PBEsol run on TaC, (110) film, about 9 Å thick, with Nb for the outermost Ta finished: work function = 3.87 eV
PBE run on potassium (K), thin film exposing the (001) face, about 8 Å thick, with cesium in place of the outermost potassium finished: work function = 2.02 eV
PBE run on Ta3CN2 [Amm2], (010) surface, 4.6 Å film finished: work function = 4.31 eV
PBEsol run on SnTiSSe3, Cl substitutional on S in a sheet, 1/6 substitution (remark: doubtful) finished: work function = 5.78 eV
PBEsol run on tetratantalum hafnium pentacarbide (HfTa4C5) [C2/m], (100)-oriented surface, 18.2 Å thick film finished: work function = 4.45 eV
WC run on Ni3Ga4 [C2/m], (110) surface, 10.9 Å film finished: work function = 4.35 eV
PBEsol run on (010)-oriented AgW3Ta surface [Cm], 6.8 Å thick film finished: work function = 4.87 eV
PW91 run on (010)-oriented orthorhombic NiTiSi surface [Pnma], 7.3 Å thick film finished: work function = 4.17 eV
PBEsol run on (001)-oriented B20 nickel monosilicide surface, 6.7 Å thick film finished: work function = 4.67 eV; vs experiment: NiSi (Pnma): work function 4.82 eV
PBEsol run on (100)-oriented Ti2CSi surface [Pmn2_1], 4.5 Å thick film finished: work function = 3.66 eV
LDA run on (11-20)-oriented CoIr surface [R-3m], 9.2 Å thick film finished: work function = 5.16 eV
PBE run on CrNb2CN2 [Immm], (001) surface, 18.4 Å film finished: work function = 3.11 eV
r2SCAN run on Ta6C5Si, (100) film, about 10 Å thick ({110} on the underlying cubic axes), with Mo for the outermost Ta finished: work function = 4.30 eV
PBE run on iron diantimonide (FeSb2), thin film exposing the (010) face, ≈10-Å-thick layer finished: work function = 4.67 eV
PBE run on (111)-oriented L12 Fe3Al surface [Pm-3m], 8.3 Å thick film finished: work function = 4.81 eV
r2SCAN run on (100)-oriented In2BaSiGe surface [I4mm], 6.9 Å thick film finished: work function = 3.66 eV
rVV10 run on FeMnPBr [Pmm2], two-dimensional crystal, number of layers: 4 (remark: doubtful) finished: work function = 5.29 eV
WC run on (10-10)-oriented SnAgNa2 surface [P6_3/mmc], 8.4 Å thick film finished: work function = 2.77 eV
PW91 run on (11-20)-oriented WC-type niobium nitride surface, 7.3 Å thick film finished: work function = 3.67 eV; vs experiment: NbN (phase not stated): work function 3.92 eV
PBE run on (10-10)-oriented ZnNiLa surface [P-62m], 12.6 Å thick film finished: work function = 2.72 eV
PBE run on cupric oxide (CuO) [P4_2/mmc], (101)-oriented surface, 12.8 Å thick film finished: work function = 5.42 eV; vs experiment: CuO (tenorite, C2/c): work function 5.3 eV
revPBE run on titanium (Ti) [Fm-3m], (001)-oriented surface, 18.3 Å thick film finished: work function = 3.86 eV; vs experiment: Ti (P63/mmc): work function 4.33 eV (approximate)
PBEsol run on Ag3Ni, thin film exposing the (111) face, about 9 Å thick, with copper in place of the outermost silver finished: work function = 4.71 eV
r2SCAN+SOC run on SnTaS2Se2 [Pm], two-dimensional crystal, 1-layer slab (remark: doubtful) finished: work function = 5.41 eV
PBE run on BiSbTe3, neutral antisite Te on the Bi sublattice in a sheet, supercell size: 20 atoms (remark: doubtful) finished: work function = 4.76 eV
PBEsol run on NiPt [P-6m2], (11-20) surface, 9.4 Å film finished: work function = 5.05 eV
PBEsol run on (11-20)-oriented L11 PdPt surface [R-3m], 8.2 Å thick film finished: work function = 5.20 eV
LDA run on (11-20)-oriented NbTaC2 surface [R-3m], 6.2 Å thick film finished: work function = 4.44 eV
r2SCAN+rVV10 run on (100)-oriented NiCo2Si6 surface [I4/mmm], 5.7 Å thick film finished: work function = 5.02 eV
WC run on fluorite-type CoSi2 [Fm-3m], (111) surface, 9.2 Å film finished: work function = 5.12 eV; vs experiment: CoSi2 (Fm-3m): work function 4.77 eV (photoemission in ultrahigh vacuum)
PBEsol run on (11-20)-oriented L11 CuNi surface [R-3m], 7.4 Å thick film finished: work function = 4.54 eV
LDA run on copper monotelluride (CuTe) [Fm-3m], (110)-oriented surface, 9.5 Å thick film finished: work function = 4.90 eV